{"compound": "BiGeNbSe6", "space_group": "C2/c", "method": "r²SCAN+rVV10", "volume per atom [Å³/atom]": 27.1}
{"compound": "HfV6Te8", "space_group": "P-3m1", "method": "r²SCAN+rVV10", "ΔEf [eV per atom]": -0.68}
{"compound": "B2 CoGa", "space_group": "Pm-3m", "method": "r²SCAN", "volume per atom [Å³/atom]": 11.7, "experiment": "volume = 11.98 Å³/atom (diffraction)"}
{"compound": "Rb6Ba2CaI12", "space_group": "R-3", "method": "r²SCAN", "K0 [GPa]": 11}